First-principles data

In experiments on Cu3TaS4 (P-43m), the band gap is 2.83 eV (powder, optical spectroscopy). At the HSE06 level, sulvanite-type Cu3TaS4 shows a calculated band gap of 2.93 eV.

According to r2SCAN, PtAuAg10 [Cm] (uniaxial ε_[010] = +1.6%, ε⊥ = 0) has a calculated band gap of 0.00 eV.

According to MS2, Mg2TaN3 [C2/c] has a calculated band gap of 1.83 eV.

According to r2SCAN, CsWSO6 [P312] has a calculated band gap of 0.00 eV.

At the PBEsol level, BaIrPtO6 [P312] (+1% isotropic strain within the (0001) plane) shows a calculated band gap of 0.00 eV.

According to r²SCAN+D3(BJ), W3ZrS6Te2 [Imm2] (uniaxial strain ε = -1% along [001]) has a calculated band gap of 0.00 eV.

At the PBEsol level, Sc3Ru2Ga [P4/mmm] (+2% (001) biaxial strain, out-of-plane dimension fixed) shows a calculated band gap of 0.00 eV.

According to RS-DDH, C13H10N4Te5 [C2] (-1.5% isotropic strain within the (010) plane) has a calculated band gap of 2.44 eV.

According to M06-2X, CuAl2AsSe2 [I-4m2] has a calculated band gap of 4.39 eV.

According to HSE06, In3As2Sb [P-3m1] (uniaxial ε_[0001] = +2.4%, ε⊥ = 0) has a calculated band gap of 0.00 eV.

At the HSE06 level, Ni2Cu [Immm] shows a calculated band gap of 0.00 eV.

According to HSE06, NiPd4In [Cmmm] (at a pressure of 1.5 GPa) has a calculated band gap of 0.00 eV.

At the PBEsol level, MgCdZn4S6 [P3m1] shows a calculated band gap of 1.64 eV.

At the HSE06 level, LaPd4Al3 [C2/m] (-2% biaxial strain in the (0001) plane) shows a calculated band gap of 0.00 eV.

At the PBEsol level, LiMnAsO [Pmma] shows a calculated band gap of 0.00 eV.

At the HSE06 level, HfGeN2O [Cc] (-1% isotropic strain within the (001) plane) shows a calculated band gap of 4.86 eV.

Experiment gives Ba2BiTaO6 (R-3) a band gap of 3.2 eV (film, 40 nm, optical absorption). At the HSE06 level, Ba2BiTaO6 [C2/m] (+1.5% uniaxial strain along [001], other dimensions held) shows a calculated band gap of 3.49 eV.

At the r2SCAN level, Mg3Zn3S4Se2 [P3m1] shows a calculated band gap of 2.58 eV.

At the r²SCAN+D3(BJ) level, C10H12O8 [P-1] (at a pressure of 2 GPa) shows a calculated band gap of 3.25 eV.

In the lab, SiO2 (phase not stated) shows a band gap of 8.6 eV (bulk). At the LDA level, SiO2 [P6222] shows a calculated band gap of 5.50 eV.

At the BLYP level, hexagonal ZrO (+0.5% isotropic strain within the (0001) plane) shows a calculated band gap of 0.00 eV.

At the r²SCAN+SOC level, Ti2FeCo [P4/mmm] shows a calculated band gap of 0.00 eV.

At the HSE06 level, HfZrSnO6 [I4mm] shows a calculated band gap of 2.97 eV.

At the PBEsol level, V8Au [I4/mmm] shows a calculated band gap of 0.00 eV.

According to HSE06, CdPb4Se5 [I4/mmm] (at the lattice parameters of CdSn4Se5) has a calculated band gap of 0.60 eV.

At the LDA level, ZrCoGe2 [P4/nmm] shows a calculated band gap of 0.00 eV.

At the rSCAN level, SrIr2P2 [I4/mmm] (-3% uniaxial strain along [110]) shows a calculated band gap of 0.00 eV.

At the LDA level, Ti4CoNiAl5 [Pm] shows a calculated band gap of 0.00 eV.

As measured, PuAl2 (MgCu2 type, Fd-3m) has a band gap of 0 eV (metallic, no gap). At the r²SCAN+SOC level, PuAl2 [P6/mmm] (remark: not the ground state) shows a calculated band gap of 0.00 eV.

According to HLE17, Na2ZnSiTe4 [I-4] has a calculated band gap of 2.25 eV.

At the GW (G₀W₀@r²SCAN) level, Ca2HfTiO6 [P4/mbm] shows a calculated band gap of 4.13 eV.

According to PBEsol+SOC, AuBi [P4/mmm] has a calculated band gap of 0.00 eV.